First-principles data

Calculations on LaYLuScO6 (R3) with PW91 yield an electron effective mass of 0.58 m0.
With DFT (LDA), we obtain for VAg3 (Pm-3m) a net spin moment of 0.84 μB/atom.
With DFT (LDA), we obtain for ordered In0.5Sc0.5N (P3m1, No. 156) (P3m1 ordering, 12% unlike pairs) a volume per atom of 14.0 Å3/atom.
Calculations on SbRuO3 (R3c, No. 161) with DFT-r2SCAN yield a DOS within ~0.2 eV of E_F of 0.437 states/eV per atom.
Calculations on AlGaIn2O6 (R3, No. 146) (under an applied pressure of 8 GPa) with PBE+D3 yield a harmonic mean of the directional hole effective masses of 1.976 m0.
With SevenNet-l3i5 (machine-learned potential), we obtain for TlAgSe2 (I-4m2, No. 119) (remark: doubtful: it relaxed to a cell whose proportions differ from the given one's by over 8%; without LO-TO splitting) a top zone-centre optical mode of 156 1/cm.
Calculations on Hf4Ti2C3N3 (Pm) with DFT-PBEsol (remark: doubtful: it includes the strain energy of another functional's geometry) yield a ΔH_f of -1.44 eV/atom.
Calculations on corundum-type In2O3 (R-3c, No. 167) (ε_[0001] = +3%, uniaxial) with DFT-PBEsol yield a theoretical band gap of 1.08 eV. In the lab, unstrained In2O3 (corundum type, R-3c) shows a band gap of 3.0 eV (approximate).
Calculations on PbSi3C2Ge2 (Pm) (+1% uniaxial strain along [001]) with SevenNet-0 (machine-learned potential) yield an E(ε) − E(0) of 0.464 meV atom⁻¹ and a uniaxial stress σ (positive in tension) of 0.871 GPa.
With vdW-DF-C09, we obtain for Mo3Mn3IrPt (Pm) (+3% biaxial strain in the (001) plane) a DOS within ~0.2 eV of E_F of 1.153 states/eV per atom.
Calculations on ordered MnTe0.5Se0.5 (R-3m, No. 166) with DFT-PBEsol yield a theoretical density of 6.446 g/cc, an average distance from each atom to its closest neighbor of 2.684 Å, an a of 3.858 Å, a lattice parameter c of 18.97 Å and a mean distance d_avg of the 6 nearest atoms from the Te site of 2.838 Å.
Calculations on Ga3B2NP4 (R3m, No. 160) (sheared by +6.75% between the [0001] and [11-20] axes) with DFT (LDA) yield an E(ε) − E(0) of 13.56 meV atom⁻¹ and a σ_shear of 4.315 GPa.
Calculations on AlSc3YN5 (R3m, No. 160) with DFT-PBE yield a lowest zone-center optical phonon frequency (negative if imaginary) of 109.0 1/cm.
Calculations on NbTaNa2O6 (R3, No. 146) ((0001) in-plane biaxial strain of +2%) with DFT (LDA) yield a theoretical band gap of 4.01 eV.
Calculations on K4MoPtF12 (R-3m) with DFT-PBE yield a net spin moment of 0.11 μB/atom.
With PET-OMat-S (machine-learned potential), we obtain for GaIn2P3 (Imm2, No. 44) (ε_[001] = -2.4%, uniaxial) a volume per atom of 24.3 Å3/atom.
With PBE+U, we obtain for FeMnLa4O8 (Cmmm, No. 65) a theoretical k-mesh bandgap (can be wider than the actual bandgap, values under 0.1 eV given as 0) of 0.35 eV.
Calculations on IrTi5Hf2Si8 (Pm, No. 6) ((010) in-plane biaxial strain of +3.6%) with PET-OMat-S (machine-learned potential) yield an E(ε) − E(0) of 27.27 meV atom⁻¹ and a direction-averaged in-plane stress σ_ip (positive for tension) of 7.345 GPa.
Calculations on BiSr2 (I4/mmm, No. 139) with CHGNet 0.3.0 (machine-learned potential) yield a volume per atom of 41.0 Å3/atom. Experimentally, it has a volume of 36.98 Å³/atom (diffraction).
With rev-vdW-DF2, we obtain for SnSSe (P63mc) a volume per atom of 24.3 Å3/atom.
With GFN1-xTB (tight binding), we obtain for Sn (P63/mmc, No. 194) ((11-20) in-plane biaxial strain of -0.8%) an E(ε) − E(0) of 1.180 meV atom⁻¹ and a direction-averaged in-plane stress σ_ip (positive for tension) of -0.688 GPa.
Calculations on Na2MgSn (P63/mmc) (+3% biaxial strain in the (0001) plane) with PET-OMat-S (machine-learned potential) yield a volume per atom of 29.5 Å3/atom. In experiments on unstrained Na2MgSn (P63/mmc), the volume is 27.85 Å³/atom (293 K, diffraction).
Calculations on HgRbBr3 (Pm-3m, No. 221) with PET-OMat-S (machine-learned potential) yield a longitudinal wave speed c_L in a polycrystal of 2.585 km s⁻¹, a transverse elastic wave velocity in the polycrystal of 1.258 km s⁻¹ and a Θ_D (elastic) of 127.4 K.
Calculations on RuGe (Pm-3m, No. 221) (ε_[001] = -1.2%, uniaxial) with PET-OMat-S (machine-learned potential) yield an E(ε) − E(0) of 2.062 meV atom⁻¹ and a uniaxial stress σ (positive in tension) of -4.013 GPa.